* Sn3Si13 (Pm), Ga_Sn center (site 2 of 3), 1 out of 6: PET-OMat-S (machine-learned potential) substitution energy -0.30 eV
* m-HfO2: r²SCAN0 calculated widest gap in the density of states around EF 6.735 eV, calculated HOMO-LUMO gap 6.735 eV [experiment: band gap 5.9 eV]
* NiPt4Co2Fe3 (Pmm2), (110) surface plane, 6.4-Å-thick slab: HSE06 hybrid DFT E_vac − EF 4.76 eV
* In2Na2SiS6 (Cc), B_Si center, 1 out of 4: HISS calculated widest gap in the density of states around EF 2.275 eV, calculated HOMO-LUMO gap 2.275 eV, net spin magnetization integrated over the cell 1 Bohr magnetons, maximum atom-resolved spin moment 0.280 Bohr magnetons [experiment: undoped In2Na2SiS6 (monoclinic, Cc): band gap 3.27 eV]
* infinite-layer CuSrO2 (P4/mmm), Al_Cu center, 12.5% Al substitution: r2SCAN meta-GGA D(E) averaged from about 0.4 eV below to about 0.4 eV above EF 0.157 states/eV per atom
* Ir3AgLa2Ge4 (C222), Ni_Ir center (4-fold site), 1 out of 9: r2SCAN meta-GGA substitution energy 0.38 eV
* CsScCdCl6 (P312), (11-20) surface, 10.0 Å film: DFT (PBEsol) surface energy per unit area 0.19 J/m2
* Ca5Sr2Ba5 (C2/m), La_Sr center, 1 out of 6: EV93 D(E) averaged from about 0.4 eV below to about 0.4 eV above EF 1.514 states/eV per atom